Simulation summary

crystal	symmetry	theory	remark	result	expt.
MoZnB4C16N16	P-3m1	r2SCAN+rVV10	the magnetic order is undecided	site magnetic moment (max.) 1.00 μ_B; saturation magnetic polarisation J_s 0.04 T; energy by which FM order is favored over the best competing order 0.0 meV per magnetic atom	-
Nb8NaO14	Pbam	r2SCAN meta-GGA	the magnetic order is undecided	site magnetic moment (max.) 0.07 μ_B; saturation magnetic polarisation J_s 0.04 T; absolute spin polarisation at the Fermi level 75 %; energy by which FM order is favored over the best competing order 3 meV per magnetic atom	-
Ni-lizardite (1:1 nickel phyllosilicate)	-	r2SCAN meta-GGA	the magnetic order is undecided	site magnetic moment (max.) 1.67 μ_B; saturation magnetic polarisation J_s 0.40 T; energy by which FM order is favored over the best competing order 0.0 meV per magnetic atom	-
VGa2O4	Imma	r2SCAN meta-GGA	-	site magnetic moment (max.) 2.08 μ_B; saturation magnetic polarisation J_s 0.00 T; absolute spin polarisation at the Fermi level 0.00 %; energy by which FM order is favored over the best competing order -115 meV per magnetic atom	-
FeHg7As8P8	P1	r2SCAN+rVV10	the magnetic order is undecided	site magnetic moment (max.) 2.47 μ_B; saturation magnetic polarisation J_s 0.05 T; absolute spin polarisation at the Fermi level 26 %; energy by which FM order is favored over the best competing order 0.0 meV per magnetic atom	-
MnCaSi2O6	C2/c	r2SCAN meta-GGA	-	site magnetic moment (max.) 4.18 μ_B; saturation magnetic polarisation J_s 0.00 T; energy by which FM order is favored over the best competing order -13 meV per magnetic atom	-
Mo2MgO5	Cmcm	r2SCAN+U	-	site magnetic moment (max.) 1.01 μ_B; saturation magnetic polarisation J_s 0.00 T; energy by which FM order is favored over the best competing order -34 meV per magnetic atom	-
Al20FeY11O48	F222	r2SCAN meta-GGA	the magnetic order is undecided	site magnetic moment (max.) 4.00 μ_B; saturation magnetic polarisation J_s 0.07 T; energy by which FM order is favored over the best competing order 0.0 meV per magnetic atom	-
GeVF5	C2/c	r2SCAN meta-GGA	the magnetic order is undecided	site magnetic moment (max.) 1.51 μ_B; saturation magnetic polarisation J_s 0.24 T; energy by which FM order is favored over the best competing order 0.0 meV per magnetic atom	-
Mo2CuO7	P2/c	HSE06 hybrid DFT	-	site magnetic moment (max.) 0.79 μ_B; saturation magnetic polarisation J_s 0.00 T; energy by which FM order is favored over the best competing order -5 meV per magnetic atom	-
V16NbTi7O32	I-42m	r2SCAN+U	-	site magnetic moment (max.) 2.14 μ_B; saturation magnetic polarisation J_s 0.02 T; energy by which FM order is favored over the best competing order -205 meV per magnetic atom	-
nickel aluminum oxide (NiAl2O4)	Imma	r2SCAN+U	-	site magnetic moment (max.) 1.67 μ_B; saturation magnetic polarisation J_s 0.00 T; energy by which FM order is favored over the best competing order -7 meV per magnetic atom	-
Bi2Pb2Pr5	Cmce	r2SCAN meta-GGA	4f moments left out; the magnetic order is undecided	site magnetic moment (max.) 0.13 μ_B; saturation magnetic polarisation J_s 0.03 T; absolute spin polarisation at the Fermi level 32 %; energy by which FM order is favored over the best competing order 2 meV per magnetic atom	-
Ga4CoGd2Ge2	I4/mmm	r2SCAN meta-GGA	-	site magnetic moment (max.) 7.09 μ_B; saturation magnetic polarisation J_s 0.00 T; absolute spin polarisation at the Fermi level 0.00 %; energy by which FM order is favored over the best competing order -15 meV per magnetic atom	-
MgSc2C	R-3m	r2SCAN meta-GGA	-	site magnetic moment (max.) 0.10 μ_B; saturation magnetic polarisation J_s 0.00 T; absolute spin polarisation at the Fermi level 0.00 %; energy by which FM order is favored over the best competing order -13.2 meV per magnetic atom	-
V3Ba2O9	Cc	r2SCAN+U	-	site magnetic moment (max.) 0.71 μ_B; saturation magnetic polarisation J_s 0.00 T; energy by which FM order is favored over the best competing order -3 meV per magnetic atom	-
CaCeReH6	F-43m	HSE06 hybrid DFT	-	site magnetic moment (max.) 0.96 μ_B; saturation magnetic polarisation J_s 0.00 T; energy by which FM order is favored over the best competing order -22 meV per magnetic atom	-
MnMg3Te4	P-4m2	r2SCAN+rVV10	-	site magnetic moment (max.) 4.37 μ_B; saturation magnetic polarisation J_s 0.00 T; energy by which FM order is favored over the best competing order -53 meV per magnetic atom	-
Fe4La2Ba6O15	Cc	r2SCAN meta-GGA	the magnetic order is undecided	site magnetic moment (max.) 3.71 μ_B; saturation magnetic polarisation J_s 0.27 T; energy by which FM order is favored over the best competing order -77 meV per magnetic atom	-
Rh2CuO4	I4_1/amd	HSE06 hybrid DFT	-	site magnetic moment (max.) 0.72 μ_B; saturation magnetic polarisation J_s 0.00 T; energy by which FM order is favored over the best competing order -4 meV per magnetic atom	ordered moment 0.56 μB (for Cu, reduced by quantum fluctuations, at 4 K, by neutron diffraction, on a powder)
Ta7OsZn8O28	P1	r2SCAN meta-GGA	the magnetic order is undecided	site magnetic moment (max.) 1.27 μ_B; saturation magnetic polarisation J_s 0.06 T; energy by which FM order is favored over the best competing order -1 meV per magnetic atom	-
inverse spinel copper cobaltite	Imma	r2SCAN meta-GGA	-	site magnetic moment (max.) 2.35 μ_B; saturation magnetic polarisation J_s 0.00 T; energy by which FM order is favored over the best competing order -55 meV per magnetic atom	-
GaFeBi2O6	P1	r2SCAN+U	-	site magnetic moment (max.) 3.77 μ_B; saturation magnetic polarisation J_s 0.00 T; energy by which FM order is favored over the best competing order -78 meV per magnetic atom	-
Co4Rh	I4/m	r2SCAN meta-GGA	-	site magnetic moment (max.) 2.12 μ_B; saturation magnetic polarisation J_s 1.77 T; absolute spin polarisation at the Fermi level 67 %; energy by which FM order is favored over the best competing order 198 meV per magnetic atom	-